First-principles data

compound & space group & case & functional & result & experimental value \\
\hline
Zn$_2$YLaCs$_2$Te$_6$ & C2/m, #12 & uniaxial strain ε = +2% along [001] & PBE & longest distance from Zn to its first shell of neighbours 2.786 Å; mean transverse strain -0.343 % & - \\
cassiterite (SnO$_{2}$) & - & +1% equibiaxial strain in (110) & r2SCAN+SOC & computed smallest direct gap 1.573 eV & unstrained SnO2 (P42/mnm): band gap 3.5 eV (approximate) \\
cubic Cu$_{3}$N & - & under uniaxial strain of -1.2% in the [001] direction & PBEsol & volume 13.5 Å³ per atom & unstrained Cu3N (Pm-3m): volume 13.87 Å³/atom (diffraction) \\
Nb$_{2}$CN & Imma, No. 74 & - & PBE & volume 11.1 Å³ per atom & - \\
Mg$_{3}$ZnTe$_{4}$ & Pm$\bar{3}$m, No. 221 & - & PBE & volume 26.1 Å³ per atom & - \\
MnPdNi$_{2}$ & I4/mmm, No. 139 & - & SevenNet-0 (machine-learned potential) & shear modulus (Hill average) 33.25 GPa; Young's modulus (Hill average) 92.20 GPa; elastic constant C11 165.1 GPa; elastic constant C12 140.8 GPa; elastic constant C13 121.3 GPa; elastic constant C33 140.3 GPa & - \\
1T-TiSSe & P3m1, No. 156 & - & rev-vdW-DF2 & bulk modulus 38 GPa & - \\
quartz (SiO$_{2}$) & P3$_{2}$21, No. 154 & -1% equibiaxial strain in (0001) & PBEsol & computed band gap 5.74 eV & unstrained SiO2 (quartz, P3121): band gap 9.0 eV (approximate) \\
Ta$_{2}$WMoC$_{4}$ & Amm2, No. 38 & - & PBEsol & bulk modulus 344 GPa & - \\
Ca$_{2}$OCl$_{2}$ & Cmmm, No. 65 & - & HSE06@PBE & computed smallest direct gap 5.723 eV & - \\
TiSiO$_{4}$ & P2, No. 3 & under uniaxial strain of +2.25% in the [010] direction & SCAN & computed band gap 4.44 eV & - \\
InAlPAs & Pmm2, No. 25 & - & LAK & computed band gap 1.81 eV & - \\